First-principles data

We ran DFT (PBEsol) on GaAlO3 in Cm (remark: doubtful: it relaxed to a cell whose proportions differ from the given one's by over 8%) and found that its V/N is 13.3 Å3/atom.
When Cd6Hg2Se5Te3 in P3m1 is calculated with DFT (PBEsol), the V/N is 30.5 Å3/atom.
When Ru₅Ni in P6̄m2 is calculated with HSE06 hybrid DFT, the V/N is 12.8 Å3/atom.
We ran r2SCAN meta-GGA on Ba₂SbZnN in P4/mmm and found that its V/N is 28.6 Å3/atom.
When Ca₈AgAu₃ in P422 is calculated with N12, the V/N is 29.4 Å3/atom.
We ran PET-OMat-S (machine-learned potential) on beta-SrCN₂ (under 8 GPa) and found that its V/N is 15.7 Å3/atom. Experimentally, SrCN2 (R-3m) at ambient pressure has a volume of 17.12 Å³/atom (293 K, diffraction).
We ran HSE06 hybrid DFT on Li₂LaAlO₄ in I4̄2m and found that its V/N is 11.2 Å3/atom.
When TaMoN in P4/nmm is calculated with TPSS, the V/N is 12.4 Å3/atom. In experiments on it, the volume is 12.34 Å³/atom (diffraction).